Computed values

Crystal & Symmetry & Case & Theory & Remark & Result & expt. \\
\hline
trigonal Rb$_2$SiF$_6$ (rubidium silicofluoride) & P$\bar{3}$m1, trigonal & - & HSE06 & - & total magnetic moment per atom 0.00 μB per atom & - \\
trigonal RbTbZn$_2$S$_4$ & P$\bar{3}$m1, trigonal & - & r2SCAN+rVV10 & 4f levels left out & theoretical band gap 2.42 eV & - \\
triclinic KV$_3$O$_6$ & P1, triclinic & - & r2SCAN+U & the magnetic order is undecided & maximum local magnetic moment 1.35 μ_B; J$_s$ 0.33 T; energy of the lowest non-ferromagnetic order relative to the ferromagnetic state 0.0 meV per magnetic atom & - \\
Na2La2SnSe5 & C2/m & - & r2SCAN+rVV10 & - & ΔE$_f$ -1.69 eV per atom & - \\
triclinic Cr$_5$S$_3$Cl$_4$ & P1, triclinic & - & r2SCAN+rVV10 & - & maximum local magnetic moment 3.40 μ_B; J$_s$ 0.00 T; energy of the lowest non-ferromagnetic order relative to the ferromagnetic state -34 meV per magnetic atom & - \\
orthorhombic HfNBr (hafnium nitride bromide) & Pmmn, orthorhombic & - & r2SCAN+D4 & - & V/N 21.4 A^3/atom & volume = 21.12 Å³/atom (diffraction) \\
triclinic Ba$_2$VSeS$_4$ & P$\bar{1}$, triclinic & gap: HSE06, wavelength: 589, thickness: 500 & r2SCAN+rVV10 with independent particles and HSE06's gap, where absorption reaches 1 per μm & by direct transitions alone, 0.13 eV above the indirect gap & threshold energy hν for an absorption coefficient of 1 per micron 2.15 eV & - \\
tetragonal CsFe$_2$P$_2$ & I4/mmm, tetragonal & - & r2SCAN & - & D$_{calc}$ 4.62 g/cc; energy above the convex hull of competing phases -49 meV/atom; cohesive energy 3.85 eV per atom & - \\
trigonal WTe$_2$ (tungsten(IV) telluride) & P$\bar{3}$m1, trigonal & - & HSE06 & - & theoretical band gap 1.37 eV & WTe2 (1T'): band gap = 0.06 eV (monolayer, film, epitaxial, approximate, spin-orbit gap, STS and ARPES) \\
tetragonal MnB$_2$O$_4$ & I$\bar{4}$, tetragonal & double counting: following, kelvin: 600 & PBEsol+DMFT at 600 K, paramagnetic & - & PM-phase electronic gap within DMFT 6.2 eV; largest dynamically screened local magnetic moment along a single axis in the paramagnetic phase (DMFT) 4.9 μ_B; max. local √⟨m_z²⟩ (DMFT) 4.88 μ_B & - \\
Mn6Pd6Ge5 & P-62m & transition: Curie & PBE linear response & - & linear-response Curie–Weiss temperature Θ$_{CW}$ 693 K; width of the magnon spectrum calculated by linear response 144 meV & - \\
monoclinic FeMoF$_6$ & P2/c, monoclinic & - & r2SCAN+U & - & weak magnetic polarization (μ0M) 8.0 mT & - \\
Eu5Au11In4 & I4 & - & PBE & - & ΔE$_f$ -0.63 eV per atom & - \\
triclinic Sr$_2$Ge$_5$N$_8$ & P1, triclinic & - & r2SCAN & - & D$_{calc}$ 4.97 g/cc; cohesive energy 4.50 eV per atom & - \\
LiPd4P2 & Cmmm & - & r2SCAN+rVV10 & - & total magnetic moment per atom 0.00 μB per atom & - \\
monoclinic LuB$_3$O$_6$ & C2, monoclinic & - & r2SCAN & - & D$_{calc}$ 4.25 g/cc; cohesive energy 6.90 eV per atom & - \\